Calculated properties

Pb3CdS4 in Pmmm, biaxially strained by +1% in the (001) plane; DFT (r2SCAN); a-axis lattice constant: 4.152 Å; b: 5.948 Å; c: 8.225 Å; density: 7.049 g/cm3; mean nearest-neighbor separation: 2.871 Å; shortest Cd–neighbor distance in the first coordination shell: 2.792 Å
AgNiGe2O6 in C2/c; PBE+U; a-axis lattice constant: 10.14 Å; b: 9.250 Å; c: 5.452 Å; lattice angle β of the conventional cell: 106.4 °
CuFeF3 in P21/c; PBE+U; a-axis lattice constant: 5.381 Å; b: 5.972 Å; c: 9.656 Å; lattice angle β of the conventional cell: 122.2 °
ScGa2AlO6 in R3, -2.4% uniaxial strain along [0001]; DFT-PBEsol; a-axis lattice constant: 5.069 Å; c: 13.09 Å; density: 5.256 g/cm3; mean nearest-neighbor separation: 1.920 Å; shortest Sc–neighbor distance in the first coordination shell: 2.022 Å; distance from Sc to its farthest first-shell neighbor: 2.191 Å
ordered Ga0.5Al0.5Sb in Cm; DFT-PBE; a-axis lattice constant: 6.288 Å; b: 5.585 Å; c: 6.271 Å; density: 5.908 g/cm3; mean nearest-neighbor separation: 2.835 Å; lattice angle β of the conventional cell: 119.7 °
ZrTaC2 in P4/mmm; DFT-PBEsol; a-axis lattice constant: 3.216 Å; c: 4.534 Å; density: 10.49 g/cm3; mean nearest-neighbor separation: 2.267 Å
DyCo8NiSi2 in I41/amd; DFT-PBE; a-axis lattice constant: 9.642 Å; c: 6.265 Å
WCoNiSi6 in I4mm, 6 GPa; DFT-PBEsol; a-axis lattice constant: 3.570 Å; c: 18.64 Å; density: 6.570 g/cm3; mean nearest-neighbor separation: 2.297 Å; W-site bond length averaged over the 8 nearest neighbours: 2.568 Å
Ca2SrTi3O9 in Amm2; DFT-PBEsol; a-axis lattice constant: 3.851 Å; b: 16.39 Å; c: 5.494 Å; density: 4.360 g/cm3; mean nearest-neighbor separation: 2.000 Å; shortest Ca–neighbor distance in the first coordination shell: 2.431 Å
WTiO4 in Cmmm, [010] axis strained uniaxially by +3%; DFT-PBEsol; a-axis lattice constant: 6.641 Å; b: 7.064 Å; c: 2.804 Å; density: 7.466 g/cm3; mean nearest-neighbor separation: 1.981 Å; shortest Ti–neighbor distance in the first coordination shell: 1.955 Å
RuNbO4 in Cmmm, biaxially strained by +1% in the (001) plane; DFT-PBEsol; a-axis lattice constant: 6.562 Å; b: 6.665 Å; c: 3.046 Å; density: 6.432 g/cm3; mean nearest-neighbor separation: 1.998 Å; shortest Nb–neighbor distance in the first coordination shell: 1.990 Å
InGaPAs in P3m1; DFT-PBEsol; a-axis lattice constant: 4.067 Å; c: 6.702 Å; density: 5.024 g/cm3; mean nearest-neighbor separation: 2.430 Å
Fe2Pt3Ni3 in Cmmm, [010] axis strained uniaxially by -1.5%; DFT-PBE; a-axis lattice constant: 7.627 Å; b: 7.493 Å; c: 3.667 Å; density: 13.84 g/cm3; mean nearest-neighbor separation: 2.595 Å; shortest Pt–neighbor distance in the first coordination shell: 2.623 Å
cadmium telluride, [111] axis strained uniaxially by +1%; DFT-PBEsol; a-axis lattice constant: 6.502 Å; density: 5.799 g/cm3; mean nearest-neighbor separation: 2.814 Å; shortest Te–neighbor distance in the first coordination shell: 2.814 Å; distance from Te to its farthest first-shell neighbor: 2.821 Å; average lateral strain: -0.293 %; vs observed: unstrained CdTe (sphalerite, F-43m): a = 6.477 Å (298 K); unstrained CdTe (zincblende, F-43m): density 5.8 g/cm³ (300 K)
MgZn2O3 in Cm, biaxially strained by +1.5% in the (001) plane; DFT (LDA); a-axis lattice constant: 11.80 Å; b: 3.266 Å; c: 7.432 Å; density: 4.872 g/cm3; mean nearest-neighbor separation: 1.952 Å; shortest Mg–neighbor distance in the first coordination shell: 1.950 Å
KCo3Sn3 in Pmmn; DFT-PBE; a-axis lattice constant: 4.205 Å; b: 7.645 Å; c: 8.558 Å
SbNbAs2F2 in P-6m2; PBE+D3(BJ); a-axis lattice constant: 3.070 Å; c: 12.94 Å; density: 6.331 g/cm3; mean nearest-neighbor separation: 2.582 Å
MnP-type PtGe in Pnma; DFT (r2SCAN); a-axis lattice constant: 5.774 Å; b: 3.719 Å; c: 6.117 Å; density: 13.54 g/cm3; mean nearest-neighbor separation: 2.484 Å; shortest Ge–neighbor distance in the first coordination shell: 2.484 Å; vs observed: a = 5.75, b = 3.72, c = 6.11 Å (powder, X-ray diffraction, on the paper's own axes)
In4Sn3Pb in I-42m; DFT-PBEsol; a-axis lattice constant: 8.277 Å; c: 6.325 Å; density: 7.839 g/cm3; mean nearest-neighbor separation: 3.014 Å
ordered WS1.5Te0.5 in P3m1; rev-vdW-DF2; a-axis lattice constant: 3.256 Å; c: 12.82 Å; density: 8.348 g/cm3; mean nearest-neighbor separation: 2.476 Å; shortest Te–neighbor distance in the first coordination shell: 2.716 Å; distance from Te to its farthest first-shell neighbor: 2.716 Å
K2MnS2 in Ibam, [100] axis strained uniaxially by -0.8%; DFT-PBEsol; a-axis lattice constant: 6.733 Å; b: 12.56 Å; c: 6.187 Å; density: 2.505 g/cm3; mean nearest-neighbor separation: 2.699 Å; shortest S–neighbor distance in the first coordination shell: 2.404 Å; vs observed: K2MnS2 (Ibam): a = 6.932, b = 12.636, c = 6.179 Å (diffraction, on the paper's own axes)
Y4BiAsO4 in C2/m, [010] axis strained uniaxially by -1.5%; DFT-PBEsol; a-axis lattice constant: 13.52 Å; b: 3.752 Å; c: 7.604 Å; density: 6.292 g/cm3; mean nearest-neighbor separation: 2.428 Å; shortest As–neighbor distance in the first coordination shell: 3.351 Å
SnWO5 in Cm, 10 GPa; DFT (r2SCAN); a-axis lattice constant: 12.30 Å; b: 6.986 Å; c: 7.047 Å; density: 7.639 g/cm3; mean nearest-neighbor separation: 1.907 Å; shortest W–neighbor distance in the first coordination shell: 1.833 Å
SrCaZr2O6 in Imm2; DFT (LDA); a-axis lattice constant: 5.724 Å; b: 7.987 Å; c: 5.697 Å; density: 5.179 g/cm3; mean nearest-neighbor separation: 2.130 Å; shortest O–neighbor distance in the first coordination shell: 2.066 Å
ordered Sc0.5Ga0.5N in P3m1, biaxially strained by +4.5% in the (11-20) plane; DFT-PBEsol; a-axis lattice constant: 3.447 Å; c: 5.470 Å; density: 4.385 g/cm3; mean nearest-neighbor separation: 2.013 Å; shortest Ga–neighbor distance in the first coordination shell: 1.986 Å; distance from Ga to its farthest first-shell neighbor: 2.100 Å
Li2ZrF6 in P-31m, -1% biaxial strain in the (0001) plane; DFT-PBEsol; a-axis lattice constant: 4.923 Å; c: 4.672 Å; density: 3.710 g/cm3; mean nearest-neighbor separation: 2.007 Å; shortest F–neighbor distance in the first coordination shell: 2.005 Å; distance from F to its farthest first-shell neighbor: 2.017 Å; vs observed: unstrained Li2ZrF6 (P-31m): a = 4.98, c = 4.66 Å
Y2Ru2GeSi in Pmn21, +1.5% uniaxial strain along [100]; DFT-PBE; a-axis lattice constant: 4.429 Å; b: 7.022 Å; c: 7.144 Å; density: 7.184 g/cm3; mean nearest-neighbor separation: 2.635 Å; shortest Ge–neighbor distance in the first coordination shell: 2.544 Å
HfTiVN3 in P3m1; DFT (r2SCAN); a-axis lattice constant: 3.069 Å; c: 7.326 Å; density: 8.873 g/cm3; mean nearest-neighbor separation: 2.134 Å; shortest Hf–neighbor distance in the first coordination shell: 2.179 Å; distance from Hf to its farthest first-shell neighbor: 2.209 Å
In4GaPAs4 in R3m, [0001] axis strained uniaxially by +1.2%; DFT-PBEsol; a-axis lattice constant: 4.206 Å; c: 52.32 Å; density: 5.343 g/cm3; mean nearest-neighbor separation: 2.553 Å; shortest P–neighbor distance in the first coordination shell: 2.374 Å; distance from P to its farthest first-shell neighbor: 2.569 Å
Fe5PO8 in C2; PBE+U; a-axis lattice constant: 10.18 Å; b: 5.908 Å; c: 6.079 Å; lattice angle β of the conventional cell: 123.8 °
antimony telluride, atomically thin sheet, in-plane uniaxial ε = +4%, ⊥ shortest lattice translation; DFT (LDA); a-axis lattice constant: 4.168 Å; b: 10.77 Å; mean nearest-neighbor separation: 2.890 Å; z_max − z_min of the atomic positions: 6.243 Å; shortest Sb–neighbor distance in the first coordination shell: 2.825 Å; distance from Sb to its farthest first-shell neighbor: 3.309 Å
ScAl4BN6 in P3m1, at 4.5 GPa; DFT-PBEsol; a-axis lattice constant: 3.069 Å; c: 14.89 Å; density: 3.387 g/cm3; mean nearest-neighbor separation: 1.812 Å; shortest B–neighbor distance in the first coordination shell: 1.473 Å; distance from B to its farthest first-shell neighbor: 1.473 Å